hexagonal Y2Ag (P-62m), under an applied pressure of 4 GPa by HSE → density of states within about 0.2 eV of the Fermi level 0.416 states/eV per atom
hexagonal Ti2ZnN (P6_3/mmc), [0001]–[11-20] shear strain: +2.25% by r²SCAN → density of states within about 0.2 eV of the Fermi level 0.495 states/eV per atom, energy relative to the unstrained cell 1.851 meV/atom, shear stress 2.014 GPa
monoclinic HgN3 (P2_1/c), under an applied pressure of 0.5 GPa by HSE06+D3 → calculated band gap 3.38 eV
orthorhombic Cd3SnSe3Te (Amm2) by WC → energy of formation -0.44 eV per atom
ScU3Cu8Si8 (I4mm) by r²SCAN (remark: doubtful) → volume 15.6 Å³ per atom
tetragonal CrN (I4/mmm), +2% (110) biaxial strain by PET-OMat-S (machine-learned potential) → volume 9.2 Å³ per atom [lab value: unstrained CrN (Fm-3m): volume = 8.92 Å³/atom (diffraction)]
orthorhombic LaMoAl4 (Pmma), constrained to the LaFeAl4 lattice by r²SCAN → mean distance to the nearest neighbour 2.614 Å, mean distance from the Mo site to its 8 nearest neighbours 2.592 Å
orthorhombic KCO2H (Cmcm) by mBJ (remark: doubtful) → hole mass (harmonic mean over directions) 6.438 m_e
tetragonal Cd2GeSe4 (I-42m) by r²SCAN → volume 28.8 Å³ per atom
trigonal Mg3Pd4Sn2 (P-3m1) by PET-MAD-S 1.6 (machine-learned potential) → bulk modulus 96 GPa
chalcopyrite CuGaTe2 (I-42d), uniaxially strained by +3% along [100] by r²SCAN → mean electron mass 0.07 electron masses
rhombohedral GdAgS2 (R-3m) by MACE-MPA-0 (machine-learned potential) → lowest optical phonon at the zone centre (negative if imaginary) 27.23 cm⁻¹
tetragonal MgPb3S2SeTe (I4mm), uniaxially strained by -0.8% along [110] by r2SCAN0 → calculated smallest direct gap 2.151 eV, median energy of the optical transitions 4.600 eV
rhombohedral ScBN2 (R3m) by PET-OMAD-S (machine-learned potential) (remark: without LO-TO splitting) → top optical phonon 936 cm⁻¹
monoclinic Rh2CuAl (P2/m) by DFT-LDA → volume 12.8 Å³ per atom
tetragonal Hf2ZrNbO8 (P-42m) by MACE-MPA-0 (machine-learned potential) → elastic constant C44 18.09 GPa, Poisson's ratio (Hill average) 0.420, longitudinal speed of sound in a polycrystal 5.771 km/s, transverse speed of sound in a polycrystal 2.139 km/s, elastic Debye temperature 322.5 K
trigonal TiSn4S10 (P-3m1) by rev-vdW-DF2 → density 4.196 g/cm³, mean distance to the nearest neighbour 2.560 Å, lattice constant a 3.634 Å, lattice constant c 29.17 Å, mean distance from the Ti site to its 6 nearest neighbours 2.479 Å
orthorhombic Zr6FeZn5 (Immm) by GAM (remark: doubtful: it includes the strain energy of another functional's geometry) → energy of formation -0.12 eV per atom
tetragonal CuGa4AlTe8 (P-42m), uniaxially strained by -3% along [001] by r²SCAN → onset of strong absorption (10 per μm) 1.651 eV, reflectance at 589 nm 32.04 %, refractive index at 589 nm 3.462, extinction coefficient at 589 nm 0.684, refractive index at 193 nm 1.483, extinction coefficient at 193 nm 2.322
tetragonal Sr5Bi2OSe (P4/mmm) by MACE-MPA-0 (machine-learned potential) → elastic constant C44 20.02 GPa, Poisson's ratio (Hill average) 0.232, longitudinal speed of sound in a polycrystal 3.607 km/s, transverse speed of sound in a polycrystal 2.131 km/s, elastic Debye temperature 220.5 K
orthorhombic CoPd5 (Cmmm), under an applied pressure of 2.5 GPa by MEAM (force field) → volume 13.8 Å³ per atom
CdHg2Zn2S5 (R3m), at 2 GPa by HSE → calculated band gap 1.31 eV
tetragonal B2SbAs (P-4m2) by GGA-PBEsol → calculated band gap 0.41 eV
monoclinic CaMgHg2Zn3S7 (Cm), under an applied pressure of 1.5 GPa by DFT-LDA → calculated band gap 1.34 eV
BaMgO2 (P4/nmm) by SevenNet-l3i5 (machine-learned potential) → volume 15.7 Å³ per atom
rhombohedral Mo3S5Se (R3) by optB88-vdW (remark: doubtful: it includes the strain energy of another functional's geometry) → energy of formation -0.89 eV per atom
monoclinic C24H12 (P2_1/c) by HISS → calculated smallest direct gap 3.320 eV [lab value: C24H12 (P21/c): optical gap = 2.8 eV (film, 100 nm, electron energy-loss spectroscopy)]
tetragonal Ti4Mn3Pd (P4/mmm), uniaxially strained by +0.8% along [110] by r²SCAN (remark: doubtful) → volume 14.1 Å³ per atom
rhombohedral SnHg2ZnTe4 (R3m) by PET-MAD-S 1.6 (machine-learned potential) → energy of formation -0.17 eV per atom
Zr2CuAsP (P3m1), at 7.5 GPa by r²SCAN (remark: doubtful: the cell may not be fully relaxed) → volume 16.4 Å³ per atom
trigonal KZnCoH6 (P312), under an applied pressure of 10 GPa by TASK → hole mass (harmonic mean over directions) 1.407 m_e
HfTiMn3Ge4 (Fmm2) by GGA-PBEsol → energy of formation -0.40 eV per atom